{"compound": "HfZr2S4Se2", "space_group": "P-3m1", "method": "PET-OMat-S+D3(BJ) (machine-learned potential)", "min. optical phonon freq. at Γ (imag. as negative) [1/cm]": 24.26}
{"compound": "CsKIn2Pb2", "space_group": "P4mm", "method": "DFT-PBEsol", "ΔE_f [eV/atom]": -0.21}
{"compound": "KGeSb", "space_group": "P63mc", "method": "MACE-MPA-0 (machine-learned potential)", "VRH shear modulus G [GPa]": 16.70, "Young's modulus (Voigt–Reuss–Hill average) [GPa]": 42.58, "elastic tensor component C11 [GPa]": 59.10, "elastic tensor component C12 [GPa]": 21.98, "elastic tensor component C13 [GPa]": 18.13, "elastic tensor component C33 [GPa]": 50.09}
{"compound": "Sr2PtO4", "space_group": "Imma", "system": "keeping the Ca2PtO4 lattice", "method": "HSE12", "calculated E_g [eV]": 3.30}
{"compound": "Mg3Zn2O5", "space_group": "C2/m", "system": "+1.5% biaxial strain in (010), no Poisson relaxation", "method": "DFT-HSE06", "average distance from each atom to its closest neighbor [angstrom]": 2.127, "minimum first-shell coordination distance d_min of Mg [angstrom]": 2.119, "maximum first-shell bond length around magnesium [angstrom]": 2.149}
{"compound": "Na2CdCl2Br2", "space_group": "I4/mmm", "method": "SOGGA", "calculated lowest direct band-gap energy E_dir [eV]": 2.767}
{"compound": "La2AuAg3", "space_group": "Pmm2", "system": "at 2 GPa", "method": "PET-OMat-S (machine-learned potential)", "min. optical phonon freq. at Γ (imag. as negative) [1/cm]": 51.56}
{"compound": "MnP-type WP", "space_group": "Pnma", "system": "+2% biaxial strain in the (010) plane", "method": "r²SCAN-L", "mean atomic volume [Å³ per atom]": 15.1, "experiment": "unstrained WP (Pnma): volume 14.39 Å³/atom (diffraction)"}